Q: What does DFT (r2SCAN) give for zirconium tin germanide (Zr$_5$Sn$_3$Ge) (space group P6$_3$/mcm, no. 193)?
A: The enthalpy of formation is -0.78 eV atom⁻¹.

Task: estimate the DFT (r2SCAN) result for CaB2C (space group P42/mbc).
Answer: atomic volume 11.1 A^3/atom

Task: estimate the hybrid DFT (HSE06) result for sodium lithium beryllium fluoride (NaLiBeF$_4$) (space group Pnma, no. 62).
Answer: computed direct gap E$_g$^dir 9.97 eV and computed SOC-corrected band gap 9.97 eV

Q: What does DFT (r2SCAN) give for barium nickel plutonium nitride (BaNiPu$_2$N$_4$) (space group Cmcm, no. 63)?
A: The atomic volume is 15.1 A^3/atom.

Q: What does DFT (r2SCAN) give for zirconium indium boride (Zr$_2$InB$_2$) (space group Cmmm, no. 65)?
A: The C$_{11}$ is 340 GPa, the C$_{12}$ is 80.6 GPa, the C$_{13}$ is 49.5 GPa, the C$_{22}$ is 107 GPa, the C$_{23}$ is 101 GPa and the C$_{33}$ is 251 GPa.

Q: What does r²SCAN+U shifted to the HSE06 gap give for MgCoTeO$_6$ (space group P312, no. 149)?
A: The computed absorption onset relative to the band gap is 0.19 eV, the direct optical absorption onset E$_{onset}$ at 10 μm⁻¹ is 2.93 eV, the coefficient of direct absorption for 589 nm light is 0.00 per μm and the η$_{max}$ of an ideal 0.5 μm thick solar cell (direct transitions only) is 7.6 %.

Q: What does hybrid DFT (HSE06) give for C7H7Ag2BrO8S (space group P-1)?
A: The computed band gap is 3.54 eV.

Task: estimate the r²SCAN+rVV10 result for K$_2$SeBr$_6$ (space group Fm-3m, no. 225).
Answer: dE_g/dP -99.4 meV/GPa, computed band gap volume deformation potential 1.87 eV, computed direct band gap deformation potential ∂E$_g$,dir/∂ln V 1.10 eV and hydrostatic bulk modulus 18.8 GPa
In experiments on it, the bulk modulus is 16.7 GPa (Brillouin scattering / ultrasonics).

Task: estimate the r²SCAN+rVV10 result for cesium potassium chloride (CsK$_4$Cl$_5$) (space group Immm, no. 71).
Answer: atomic volume 32.7 A^3/atom

Task: estimate the r²SCAN+rVV10 result for C$_{16}$H$_{14}$BN$_6$Tl (space group P2$_1$, no. 4).
Answer: 2p orbital population per C atom (occupied states) 2.8, DOS-weighted average of E − E$_{VBM}$ over occupied C 2p states -4.77 eV, 2p orbital population per N atom (occupied states) 3.4, DOS-weighted average of E − E$_{VBM}$ over occupied N 2p states -4.07 eV, 1s orbital population per H atom (occupied states) 0.7 and DOS-weighted average of E − E$_{VBM}$ over occupied H 1s states -5.43 eV

Q: What does DFT (r2SCAN) give for Hf5N4 (space group I4/m)?
A: The N(E$_F$) with SOC is 0.45 per eV per atom and the E$_{coh}$ (SOC) is 7.17 eV atom⁻¹.

Task: estimate the r²SCAN+rVV10 result for potassium scandium chromium telluride (K$_3$Sc$_3$CrTe$_8$) (space group R-3m, no. 166).
Answer: mean K Bader volume 22.8 Å^3, mean Sc Bader volume 11.7 Å^3, mean Cr Bader volume 12.8 Å^3 and mean Te Bader volume 45.5 Å^3